rock-salt AsLa
functional: rSCAN
remark: doubtful: the gap is so narrow that the bands may be crossed or inverted
calculated smallest direct gap: 0.374 eV

Hg2SSe (space group Cc)
functional: PBE+D3(BJ)
calculated band gap: 0.00 eV

trigonal BiNb2S4Sb (space group P-3m1, #164)
functional: revPBE
remark: doubtful: it includes the strain energy of another functional's geometry
formation energy: -0.73 eV per atom

cubic Pb2S6ScTa (space group Fm-3m, #225)
functional: GGA-PBE
calculated band gap: 0.19 eV

rhombohedral Bi2FeO6Ru (space group R3, #146), +1% biaxial strain in the (0001) plane
functional: PET-OMat-S (machine-learned potential)
energy relative to the unstrained cell: 1.782 meV/atom
mean in-plane stress, positive in tension: 2.150 GPa

monoclinic Ge3Ir2Ni2Si (space group Pm, #6)
functional: GGA-PBEsol
calculated band gap: 0.00 eV

monoclinic Mo7N8W (space group P2/m, #10), +3% uniaxial strain along [100]
functional: MACE-MPA-0 (machine-learned potential)
energy relative to the unstrained cell: 13.83 meV/atom
uniaxial stress, positive in tension: 14.47 GPa

trigonal C2Ge2NbSi3 (space group P3m1, #156)
functional: MACE-MPA-0 (machine-learned potential)
elastic constant C44: 23.04 GPa

tetragonal AlO4Ta (space group P-4m2, #115), at 2.5 GPa
functional: GGA-PBEsol
lattice constant a: 3.376 Å
lattice constant c: 5.075 Å
density: 7.805 g/cm³
mean distance to the nearest neighbour: 1.907 Å
observed: AlO4Ta (alumotantite, Pbcn) at ambient pressure: density = 7.47 g/cm³

MoS4W, two-dimensional crystal, +2% uniaxial strain in its plane, at right angles to a shortest lattice vector
functional: Stillinger-Weber (force field)
energy relative to the unstrained cell: 3.770 meV/atom
uniaxial stress, positive in tension: 2.124 N/m

trigonal AlN2Sc (space group P3m1, #156), -3.6% uniaxial strain along [11-20]
functional: GGA-PBEsol
remark: without LO-TO splitting
highest zone-center phonon: 678 cm⁻¹

orthorhombic Mo2S8VW (space group Pmm2, #25)
functional: rev-vdW-DF2
lattice constant a: 3.169 Å
lattice constant b: 12.15 Å
lattice constant c: 5.494 Å
density: 5.362 g/cm³
mean distance to the nearest neighbour: 2.387 Å

CdI2-type HfSe2
functional: GGA-PBEsol
calculated smallest direct gap: 1.320 eV
observed: smallest direct gap = 2.02 eV (1T, reflectivity)

rhombohedral MgO3Sn (space group R32, #155)
functional: GGA-PBE
volume: 12.0 Å³ per atom

AgTaO3 (space group R-3c)
functional: GGA-PBEsol
mean electronic relative permittivity: 6.995
long-wavelength refractive index (mean over directions): 2.645

tetragonal HfN2Zr (space group P4/mmm, #123)
functional: GGA-PBEsol
density of states within about 0.2 eV of the Fermi level: 0.305 states/eV per atom
mean Fermi velocity: 10.18 10⁵ m/s

Mo2SSe3, sheet
functional: HSE03
remark: doubtful
electron affinity: 3.82 eV

orthorhombic O5TiW (space group Amm2, #38)
functional: GGA-PBEsol
volume: 12.9 Å³ per atom

hexagonal HfS4V (space group P-6m2, #187), no spin
functional: DFT-LDA
calculated band gap: 0.00 eV

VS2, sheet, +2.4% biaxial strain in its plane
functional: DFT-LDA
remark: doubtful
energy relative to the unstrained cell: 10.91 meV/atom

rhombohedral MgN2Sn (space group R3m, #160)
functional: GGA-PBEsol
bulk modulus: 122 GPa

monoclinic Ge2Pd2PtTi (space group P2/m, #10)
functional: PET-OMAD-S (machine-learned potential)
volume: 15.0 Å³ per atom

orthorhombic GeSi (space group Pmma, #51), +3.6% shear strain between [010] and [100]
functional: GGA-PBE
lowest optical phonon at the zone centre (negative if imaginary): 98.96 cm⁻¹

Zn3SSeTe (space group Imm2)
functional: PET-OMAD-S (machine-learned potential)
shear modulus (Hill average): 26.47 GPa
Young's modulus (Hill average): 69.29 GPa
Poisson's ratio (Hill average): 0.309
longitudinal speed of sound in a polycrystal: 4.283 km/s
transverse speed of sound in a polycrystal: 2.251 km/s
elastic Debye temperature: 263.4 K

monoclinic Cu5NiSn2 (space group Pm, #6), +1.6% uniaxial strain along [001]
functional: LAK
calculated band gap: 0.00 eV

L12 Fe3Pt (space group Pm-3m, #221), +2% biaxial strain in the (001) plane
functional: GGA-PBEsol
density of states within about 0.2 eV of the Fermi level: 1.058 states/eV per atom
mean Fermi velocity: 2.899 10⁵ m/s
spin polarisation near the Fermi level: -62.19 %
largest spin moment on one atom: 2.692 μB
observed: unstrained Fe3Pt (Cu3Au type, Pm-3m): ordered moment = 2.7 μB (for Fe, 4.2 K, atomically ordered)

rutile-type O2Si
functional: BKS (force field)
volume: 7.6 Å³ per atom
observed: volume = 7.77 Å³/atom (300 K, diffraction)

monoclinic GeO8Si3 (space group C2/m, #12), -1% uniaxial strain along [001]
functional: r2SCAN meta-GGA
electron effective mass: 0.48 electron masses

orthorhombic N6Nb2Ti3V (space group Amm2, #38), +1.5% biaxial strain in the (001) plane
functional: r2SCAN meta-GGA
lattice constant a: 5.359 Å
lattice constant b: 2.967 Å
lattice constant c: 15.05 Å
density: 6.446 g/cm³
mean distance to the nearest neighbour: 2.130 Å
shortest distance from V to its first shell of neighbours: 2.099 Å

In2Al3BN6 (space group P3m1), on the lattice of Ga2Al3BN6
functional: HSE06 hybrid DFT
calculated smallest direct gap: 1.263 eV

tetragonal Sb (space group I4_1/amd, #141)
functional: TPSS
calculated band gap: 0.00 eV
observed: Sb (amorphous): band gap = 0.1 eV

rhombohedral CdSeTeZn (space group R3m, #160), -0.8% biaxial strain in the (0001) plane
functional: PET-MAD-S 1.6 (machine-learned potential)
lowest optical phonon at the zone centre (negative if imaginary): 41.57 cm⁻¹